Computed values

ordered PdGe₀.₅Si₀.₅ (P2₁); SevenNet-l3i5 (machine-learned potential) (remark: doubtful: it relaxed to a cell whose proportions differ from the given one's by over 8%); bulk elastic modulus: 138 GPa
ordered SrHf₀.₅Zr₀.₅O₃ (Pmna); DFT (PBE); V/N: 14 A^3/atom
Nb2TaVO8 (Cmm2); DFT (PBEsol) (remark: not the ground state); formation energy per atom: -2.6 eV/atom
Pd₅PtFe₆ (P4/mmm), -2.4% uniaxial strain parallel to [100]; r2SCAN meta-GGA; DOS near EF (about ±0.4 eV): 0.614 states/eV per atom; spin polarization P close to the Fermi level: -56.42 %; largest atomic spin magnetic moment: 3.196 Bohr magnetons
ScZnAlC2 (P-4m2); DFT (PBEsol); calculated band-gap energy: 0.5 eV
Si (Ia3̄); LAK; V/N: 19 A^3/atom [experiment: volume = 18.26 Å³/atom (diffraction)]
CdSnO₂ (P4mm), lattice parameters set to SnZnO₂ values; HSE06@PBE; calculated direct band gap: 1.549 eV
ZnBe₃S₃Se (R3m); r2SCAN meta-GGA; reciprocal of the direction-averaged inverse hole effective mass: 0.458 mₑ; VRH shear modulus G: 52.83 GPa; aggregate Young's modulus Y (VRH): 131.4 GPa; second-order elastic constant C11: 158.9 GPa; second-order elastic constant C12: 47.71 GPa
AgF₂, two-dimensional structure; r2SCAN meta-GGA; DOS near EF (about ±0.4 eV): 0.616 states/eV per atom
Cu2SSe (P3m1); PW91; V/N: 19 A^3/atom
BaPS₃ (P2₁/c); HSE06@PBE; calculated direct band gap: 4.218 eV [experiment: band gap = 4.3 eV (powder, 295 K, UV-vis diffuse reflectance)]
AlIn₅N₆ (R3), (0001)-plane biaxial strain: -1.2%; DFT (PBE); calculated band-gap energy: 0.2 eV
VMnO₄ (Cmmm); PET-OMat-S (machine-learned potential) (remark: without LO-TO splitting); highest phonon wavenumber at q = 0 (without LO–TO splitting): 671 cm⁻¹
NiAgCo (P3m1), -2.25% axial strain along [0001] at fixed cross-section; DFT (PBEsol) (remark: doubtful); calculated band-gap energy: 0.0 eV
NbLaBa₂O₆ (C2/m); AM05; me*: 0.75 mₑ
FeZr₆Te₂ (P6̄2m); DFT (PBEsol); V/N: 20 A^3/atom
Fe₄Y₅Si₆ (Immm); DFT (PBE); net magnetic moment μ: 0.5 μB/atom
ordered GeSe₀.₂₅S₀.₇₅ (Pm3̄m); PET-OMat-S (machine-learned potential) (remark: without LO-TO splitting); highest phonon wavenumber at q = 0 (without LO–TO splitting): 141 cm⁻¹
ZnSiO₃ (C2/m), +3% uniaxial strain parallel to [010]; LAK (remark: doubtful); reciprocal of the direction-averaged inverse hole effective mass: 1.838 mₑ
quartz-type BPO4 (P3121), +2% biaxial strain in the (0001) plane; HSE06@PBE; calculated band-gap energy: 9.1 eV
VHI (P6₃/mmc), at a pressure of 8 GPa; r2SCAN meta-GGA; DOS near EF (about ±0.2 eV): 0.958 states/eV per atom; spin polarization P close to the Fermi level: 100 %; largest atomic spin magnetic moment: 2.572 Bohr magnetons
TiSi₃O₈ (R3̄m), R3̄m-type order, 50% pairs of dissimilar atoms; SevenNet-0+D3(BJ) (machine-learned potential); V/N: 19 A^3/atom
HgZnSe2 (P3m1), -1.2% uniaxial strain along [1-100]; PET-OMat-S (machine-learned potential); strain energy: 0.597 meV/atom; uniaxial stress (+ tensile, − compressive): -0.583 GPa
TiSiO₄ (F4̄3m), at a pressure of 6 GPa; DFT (PBEsol); me*: 3.26 mₑ
Mg2Pb2Se3Te (P3m1); DFT (PBE); calculated direct band gap: 1.810 eV
Al₂ZnSe₄, two-dimensional structure; HSE06@PBE; electron affinity χ: 3.2 eV
α-MnTe (P6₃/mmc), lattice parameters set to CrTe values; revTPSS; DOS near EF (about ±0.2 eV): 0.610 states/eV per atom; average Fermi velocity: 4.174 10⁵ m/s; spin polarization P close to the Fermi level: 7.93 %; largest atomic spin magnetic moment: 3.998 Bohr magnetons [experiment: unstrained MnTe (NiAs type, P63/mmc): ordered moment = 5 μB (for Mn)]
B2 CuTi (Pm3̄m), relaxed from the CsCl structure type; rSCAN; calculated band-gap energy: 0.0 eV
MnB4 (Pnnm), no spin; MS2; calculated band-gap energy: 0.0 eV
ordered Si₀.₅Ge₀.₂₅Sn₀.₂₅ (P3m1), -2.25% axial strain along [11̄00] at fixed cross-section; GFN1-xTB (tight binding); strain energy: 4.736 meV/atom; uniaxial stress (+ tensile, − compressive): -2.733 GPa
In4CN3 (Pm-3m); SCAN; V/N: 13 A^3/atom
ordered Ta₀.₅Nb₀.₅W (P2/m), +3% axial strain along [010] at fixed cross-section; DFT (PBE); DOS near EF (about ±0.2 eV): 0.742 states/eV per atom; strain energy: 13.89 meV/atom; uniaxial stress (+ tensile, − compressive): 8.881 GPa